First-principles data

When 4H-SiC [P6_3mc, No. 186] (pressurized to 8 GPa) is calculated with PET-MAD-S 1.6+D3(BJ) (machine-learned potential), the volume is 9.9 Å³ per atom. As measured, SiC (24-layer polytype, R3m) at ambient pressure has a volume of 10.37 Å³/atom (diffraction).

We ran PBEsol on TiNi [P4/nmm, No. 129] (biaxial ε∥ = +1%, (001) plane) and found that its volume is 13.3 Å³ per atom. Experimentally, unstrained TiNi (P21/m) has a volume of 13.69 Å³/atom (diffraction).

When Mo2SSe3 [P-3m1, No. 164] is calculated with PBE+D3(BJ), the volume is 19.1 Å³ per atom.

When HfWTi2O8 [P-4m2, No. 115] (biaxial ε∥ = +1%, (110) plane) is calculated with CHGNet 0.3.0 (machine-learned potential), the volume is 13.0 Å³ per atom.

We ran SevenNet-0 (machine-learned potential) on CuNi3Al4 [P4/mmm, No. 123] and found that its volume is 12.4 Å³ per atom.

We ran PET-OMAD-S (machine-learned potential) on orthorhombic tridymite (SiO2) [C2221] (+1% biaxial strain in the (001) plane) and found that its volume is 15.7 Å³ per atom. Experimentally, unstrained SiO2 (C2221) has a volume of 15.08 Å³/atom (diffraction).

When layered perovskite Sr2MoO4 [I4/mmm, No. 139] (biaxial ε∥ = -0.8%, (100) plane) is calculated with SevenNet-l3i5 (machine-learned potential), the volume is 14.9 Å³ per atom.

When ScHfCo2 [P4/mmm] (P4/mmm order with 33% unlike pairs) is calculated with PET-OMat-S (machine-learned potential), the volume is 15.6 Å³ per atom.

When HfZrTiO6 [Imm2, No. 44] is calculated with PBEsol, the volume is 10.2 Å³ per atom.

When Mg3Ti2O7 [Cmc2_1, No. 36] is calculated with MACE-MPA-0 (machine-learned potential), the volume is 10.5 Å³ per atom.

We ran r2SCAN on MgSn2ZnO4 [Pmmm, No. 47] and found that its volume is 13.6 Å³ per atom.

We ran PBEsol on Co3Ge2S2 [R-3m, No. 166] (+2.4% uniaxial deformation along [0001]) and found that its volume is 13.3 Å³ per atom.

When CuIn [Pm-3m] is calculated with r2SCAN, the volume is 17.0 Å³ per atom.

We ran PBE on MnAs2O6 [P-31m, No. 162] (-0.8% uniaxial deformation along [11-20]) and found that its volume is 10.8 Å³ per atom.

When BaTiSe2H2 [Pmm2, No. 25] is calculated with PET-OMat-S (machine-learned potential), the volume is 17.4 Å³ per atom.

When Ba2CoNbO6 [P4/mmm, No. 123] is calculated with MACE-MPA-0 (machine-learned potential), the volume is 13.9 Å³ per atom.

When Ga2B4N5As [P3m1, No. 156] (pressurized to 1.5 GPa) is calculated with PBE+D3(BJ), the volume is 10.4 Å³ per atom.

When AlBNAs [P-6m2, No. 187] is calculated with PBE+D3(BJ), the volume is 16.3 Å³ per atom.

We ran PET-OMat-S (machine-learned potential) on Ru2NiAl3 [Pmmm, No. 47] and found that its volume is 13.1 Å³ per atom.

We ran PBE on Fe3NiSi8 [Pmmm] and found that its volume is 13.1 Å³ per atom.

When NaLaS2 [R-3m] (at 4.5 GPa) is calculated with PBE+D3, the volume is 23.1 Å³ per atom.

When CdB2CSi [Ima2] (at 9 GPa) is calculated with PBE, the volume is 12.3 Å³ per atom.

We ran rigid-ion Morse (force field) on BaSrO2 [P4/mmm, No. 123] (pressurized to 6 GPa) and found that its volume is 17.6 Å³ per atom.

When Mo2PtAg [Pmm2, No. 25] (-1% uniaxial deformation along [001]) is calculated with PET-OMAD-S (machine-learned potential), the volume is 15.2 Å³ per atom.

We ran r2SCAN on TaNbO5 [Pmc21] (+3% biaxial strain in the (010) plane) and found that its volume is 18.2 Å³ per atom.

When ZrHfC2 [R-3m, No. 166] is calculated with PBEsol, the volume is 12.5 Å³ per atom.

When TaHfCN [R3m] is calculated with MACE-MPA-0 (machine-learned potential), the volume is 11.4 Å³ per atom.

We ran vdW-DF-cx+U on omeiite (OsAs2) [Pnnm, No. 58] and found that its volume is 17.1 Å³ per atom. As measured, OsAs2 (Pnnm) has a volume of 16.66 Å³/atom (298 K, diffraction).

When In3AlAs4 [Pmmm, No. 47] is calculated with PET-MAD-S 1.6 (machine-learned potential), the volume is 22.8 Å³ per atom.

When MgSiN2 [R-3m, No. 166] is calculated with AM05, the volume is 8.6 Å³ per atom.

When HfSnGe4Si2O16 [Cm, No. 8] is calculated with PET-OMAD-S (machine-learned potential), the volume is 9.7 Å³ per atom.

We ran PET-MAD-S 1.6 (machine-learned potential) on L12 Pt3Sn and found that its volume is 16.2 Å³ per atom. In experiments on it, the volume is 16.00 Å³/atom (diffraction).